Simulation summary

| compound | symmetry | case | method | volume [Å3/atom] | measured |
|---|---|---|---|---|---|
| triclinic Bi₄O₇ | P-1, triclinic | (100) biaxial strain, ε = -3% | r2SCAN | 15.0 | unstrained Bi4O7 (P-1): volume 15.47 Å³/atom (diffraction) |